Computed values

With PBEsol, we obtain for an isolated sheet of ZrS2 (zirconium sulfide) (-1.5% in-plane biaxial strain) (remark: without LO-TO splitting) a highest Γ-point phonon frequency of 363 cm^-1. With PET-OMAD-S (machine-learned potential), we obtain for rhombohedral ScInO3 (scandium indium oxide) (space group R3c) (-1.5% isotropic strain within the (0001) plane) (remark: without LO-TO splitting) a highest Γ-point phonon frequency of 632 cm^-1. Calculations on trigonal SrAlSnH (strontium aluminum tin hydride) (space group P3m1) with PET-OMAD-S (machine-learned potential) (remark: without LO-TO splitting) yield a highest Γ-point phonon frequency of 1257 cm^-1. With PBE, we obtain for LaYO3 (space group P3m1) (remark: without LO-TO splitting) a highest Γ-point phonon frequency of 479 cm^-1. With GFN1-xTB (tight binding), we obtain for orthorhombic Ti3SiO4 (space group Imm2) (remark: without LO-TO splitting) a highest Γ-point phonon frequency of 467 cm^-1. With PET-OMAD-S (machine-learned potential), we obtain for orthorhombic ZrCaGe2Si2 (space group Imm2) (remark: without LO-TO splitting) a highest Γ-point phonon frequency of 405 cm^-1. Calculations on CrFeCuIn (space group P4mm) with SevenNet-l3i5 (machine-learned potential) (remark: not the ground state; without LO-TO splitting) yield a highest Γ-point phonon frequency of 236 cm^-1. Calculations on HgZnSTe (space group P3m1) with Stillinger-Weber (force field) (remark: without LO-TO splitting) yield a highest Γ-point phonon frequency of 415 cm^-1. Calculations on HfZr2AlN4 (space group Pmm2) with SevenNet-l3i5 (machine-learned potential) (remark: without LO-TO splitting) yield a highest Γ-point phonon frequency of 621 cm^-1. With rVV10, we obtain for tetragonal GeSn2ZnO4 (space group P4/nmm) (remark: without LO-TO splitting) a highest Γ-point phonon frequency of 535 cm^-1. With PW91, we obtain for trigonal LiInTe2 (lithium indium telluride) (space group P3m1) (+2.25% isotropic strain within the (0001) plane) (remark: without LO-TO splitting) a highest Γ-point phonon frequency of 308 cm^-1. Calculations on NbSiC2 (space group P3m1) with PBEsol (remark: without LO-TO splitting) yield a highest Γ-point phonon frequency of 776 cm^-1. With PBEsol, we obtain for Tl3AsS3 (space group R3m) (+2.25% shear strain between [0001] and [11-20]) (remark: without LO-TO splitting) a highest Γ-point phonon frequency of 343 cm^-1. Experimentally, unstrained Tl3AsS3 (R3m) has a highest zone-centre phonon of 357 cm⁻¹ (powder, 77 K, infrared absorption). Calculations on orthorhombic Nb-V compound NbV (space group Cmmm) (-1.2% isotropic strain within the (010) plane) with PBE (remark: without LO-TO splitting) yield a highest Γ-point phonon frequency of 233 cm^-1. Calculations on trigonal AlInAsSb (space group P3m1) with MACE-MPA-0 (machine-learned potential) (remark: without LO-TO splitting) yield a highest Γ-point phonon frequency of 275 cm^-1. With PBEsol, we obtain for cadmoselite (CdSe) (-1.5% [0001] uniaxial strain) (remark: without LO-TO splitting) a highest Γ-point phonon frequency of 189 cm^-1.